Simulation summary

MoB in I41/amd (-4.5% uniaxial strain along [001]) was studied in HSE, where its V/N equals 9.9 Å³/atom. Experimentally, unstrained MoB (I41/amd) has a volume of 10.23 Å³/atom (diffraction).

Within GGA-PBEsol, AlPt<sub>2</sub> in Pmma (-2% equibiaxial strain in (100)) is found to have a V/N of 14.2 Å³/atom.

Within r²SCAN+rVV10, C<sub>18</sub>H<sub>12</sub>Br<sub>4</sub> in P-1 is found to have a V/N of 12.5 Å³/atom.

Within GGA-PBEsol, PbPd<sub>4</sub>Sc<sub>4</sub>Sn in P4/m is found to have a V/N of 18.8 Å³/atom.

NbPd<sub>7</sub> in Fm-3m (under 3 GPa pressure) was studied in SevenNet-l3i5 (machine-learned potential), where its V/N equals 15.4 Å³/atom.

MgNi<sub>2</sub>Pd<sub>2</sub>Pt<sub>4</sub> in Imm2 was studied in r²SCAN, where its V/N equals 14.3 Å³/atom.

Within GGA-PBEsol, SeSn<sub>6</sub>Te in Pmm2 (-0.8% equibiaxial strain in (010)) is found to have a V/N of 27.3 Å³/atom.

Within MACE-MPA-0+D3(BJ) (machine-learned potential), LiS<sub>2</sub>Sb in Pnma is found to have a V/N of 21.3 Å³/atom.

Within MACE-MPA-0 (machine-learned potential), K2OsBr6 in Fm-3m (+1% uniaxial strain along [111]) is found to have a V/N of 33.9 Å³/atom. Experimentally, unstrained K2OsBr6 (Fm-3m) has a volume of 30.35 Å³/atom (diffraction).

Within r²SCAN, Mg3Cd2Zn3O8 in Cm (at 12 GPa) is found to have a V/N of 11.9 Å³/atom.

C10H24N2NiO6 in C2 (at 2 GPa) was studied in r²SCAN+rVV10, where its V/N equals 7.5 Å³/atom. In the lab, C10H24N2NiO6 (C2) at ambient pressure shows a volume of 8.98 Å³/atom (293 K, diffraction).

Ag<sub>2</sub>AuInSn<sub>4</sub> in P-3m1 was studied in r²SCAN, where its V/N equals 24.4 Å³/atom.

AlGaInScSe<sub>6</sub> in R3 was studied in HSE, where its V/N equals 24.4 Å³/atom.

Within rev-vdW-DF2, ScSe in P6<sub>3</sub>/mmc is found to have a V/N of 20.4 Å³/atom. Experiment gives ScSe (Fm-3m) a volume of 20.09 Å³/atom (diffraction).

AlMo<sub>5</sub>W<sub>4</sub> in P4/mmm was studied in r²SCAN, where its V/N equals 15.7 Å³/atom.

Hf7Rh6 in R-3m was studied in r²SCAN, where its V/N equals 17.5 Å³/atom.